{"formula": "Si2SnGe", "sg": "P31m", "case": "-2% biaxial strain in the (0001) plane", "xc": "GFN1-xTB (tight binding)", "mean atomic volume [A^3/atom]": 24}
{"formula": "GaAlN2", "sg": "R3m", "xc": "PET-MAD-S 1.6 (machine-learned potential)", "mean atomic volume [A^3/atom]": 11}
{"formula": "Ag1 Al1", "sg": "No. 227", "xc": "GGA-PBEsol", "mean atomic volume [A^3/atom]": 17, "experimental value": "Ag1 Al1 (R-3m): volume = 17.18 Å³/atom (diffraction)"}
{"formula": "body-centered cubic Nb", "case": "at 5 GPa", "xc": "ADP (force field)", "mean atomic volume [A^3/atom]": 17, "experimental value": "Nb (Im-3m) at ambient pressure: volume = 18.07 Å³/atom (diffraction)"}
{"formula": "In", "sg": "I4/mmm", "case": "at 4 GPa", "xc": "PET-OMAD-S (machine-learned potential)", "mean atomic volume [A^3/atom]": 24, "experimental value": "In (I4/mmm) at ambient pressure: volume = 25.49 Å³/atom (diffraction)"}
{"formula": "Al1 Ga2 In1 O6", "sg": "No. 164", "xc": "GGA-PBE", "mean atomic volume [A^3/atom]": 11}
{"formula": "bcc Fe", "sg": "No. 229", "xc": "MACE-MPA-0 (machine-learned potential)", "mean atomic volume [A^3/atom]": 12, "experimental value": "volume = 11.78 Å³/atom (298 K, diffraction)"}
{"formula": "N3 O4 Sc3 Si2", "sg": "No. 119", "xc": "SevenNet-0 (machine-learned potential)", "mean atomic volume [A^3/atom]": 10}
{"formula": "Mg2Zn3O5", "sg": "R3m", "case": "+1.6% biaxial strain in the (0001) plane", "xc": "rigid-ion Morse (force field)", "mean atomic volume [A^3/atom]": 12}
{"formula": "Ag1 Al3", "sg": "No. 65", "xc": "SevenNet-l3i5 (machine-learned potential)", "mean atomic volume [A^3/atom]": 17}
{"formula": "L12 Cu3Pd", "xc": "SevenNet-l3i5 (machine-learned potential)", "mean atomic volume [A^3/atom]": 13, "experimental value": "volume = 12.56 Å³/atom (diffraction)"}
{"formula": "Ga2 S1 Se1", "sg": "No. 186", "xc": "DFT-LDA", "mean atomic volume [A^3/atom]": 22}
{"formula": "B4 Fe3 Ni1", "sg": "No. 44", "case": "-1% uniaxial strain along [001]", "xc": "GGA-PBEsol", "mean atomic volume [A^3/atom]": 8}
{"formula": "Cd2SeTe", "sg": "Cm", "case": "+1% biaxial strain in the (001) plane", "xc": "PET-OMAD-S (machine-learned potential)", "mean atomic volume [A^3/atom]": 31}
{"formula": "Ni4 Re1", "sg": "No. 87", "xc": "SevenNet-0 (machine-learned potential)", "mean atomic volume [A^3/atom]": 12}
{"formula": "I2 Mg1", "sg": "No. 166", "xc": "PBEsol+D3(BJ)", "mean atomic volume [A^3/atom]": 32, "experimental value": "I2 Mg1 (P-3m1): volume = 34.18 Å³/atom (150 K, diffraction)"}
{"formula": "Ba3 O9 Ti2 Zr1", "sg": "No. 99", "case": "+1% biaxial strain in the (001) plane", "xc": "SCAN", "remark": "doubtful: the cell isn't fully relaxed", "mean atomic volume [A^3/atom]": 14}
{"formula": "O4 Ru1 V1", "sg": "No. 65", "case": "at 5 GPa", "xc": "GGA-PBEsol", "mean atomic volume [A^3/atom]": 10}
{"formula": "HfZr3N4", "sg": "P-3m1", "case": "at 8 GPa", "xc": "MACE-MPA-0 (machine-learned potential)", "mean atomic volume [A^3/atom]": 12}
{"formula": "Hf1 O6 Ti2", "sg": "No. 5", "xc": "GGA-PBEsol", "mean atomic volume [A^3/atom]": 21}
{"formula": "Mo2 Pt1 S8 Ti1", "sg": "No. 156", "case": "-1% biaxial strain in the (0001) plane", "xc": "PBE+D3(BJ)", "mean atomic volume [A^3/atom]": 17}
{"formula": "Cu1 O2 Sn1", "sg": "No. 99", "case": "at 2 GPa", "xc": "rev-vdW-DF2", "mean atomic volume [A^3/atom]": 14}
{"formula": "GaB5N4P2", "sg": "Amm2", "xc": "PBE+D3(BJ)", "mean atomic volume [A^3/atom]": 12}
{"formula": "Lu1 O9 Ta3", "sg": "No. 11", "case": "-1.5% biaxial strain in the (100) plane", "xc": "r²SCAN", "mean atomic volume [A^3/atom]": 12}